Simulation summary

RPBE run on Zr2Co [I4/mcm] finished: average volume per atom = 18.9 Å³/atom; vs observed: volume 18.62 Å³/atom (diffraction)
PBE0 run on otavite (cadmium carbonate) finished: average volume per atom = 11.6 Å³/atom; vs observed: volume 11.39 Å³/atom (diffraction)
HSE06 hybrid DFT run on zinc blende beryllium sulfide finished: lattice constant a = 4.855 Å; vs observed: a = 4.865 Å (sphalerite, 298 K)
PBE0 run on gadolinium aluminate perovskite finished: spin moment of gadolinium = 6.88 μB; vs observed: ordered moment 6.1 μB (for Gd, below 0.83 of the Néel temperature, neutron diffraction)
r2SCAN+rVV10 run on inverse spinel CuFe2O4 [Imma] finished: average volume per atom = 10.4 Å³/atom
GGA-PBE run on LaVI5O16 [P21/c] finished: spin moment of vanadium = 0.65 μB
revPBE+D3 run on Rh2FeSn [I4/mmm] finished: E_form = -0.34 eV atom⁻¹
PBE+D3 run on Ba3P3O10Cl [Pca21, #29] finished: lattice constant a = 14.266 Å, lattice parameter b = 5.596 Å, c-axis lattice parameter = 14.232 Å; vs observed: a = 14.277, b = 5.597, c = 14.159 Å (293 K, diffraction, on the paper's own axes)
PBE+U run on terbium iron garnet (Tb3Fe5O12) (remark: 4f levels left out) finished: calculated bandgap = 1.71 eV
GGA-PBE run on linnaeite (tricobalt tetrasulfide) finished: lattice constant a = 9.298 Å; vs observed: a = 9.36 Å (spinel)
revPBE+D3 run on Cr3Ir [Pm-3n] finished: average volume per atom = 12.2 Å³/atom; vs observed: volume 12.85 Å³/atom (diffraction)
r2SCAN meta-GGA run on A15 Mo3Ga [Pm-3n, #223] finished: lattice constant a = 4.947 Å; vs observed: a = 4.938 Å (35 K, diffraction)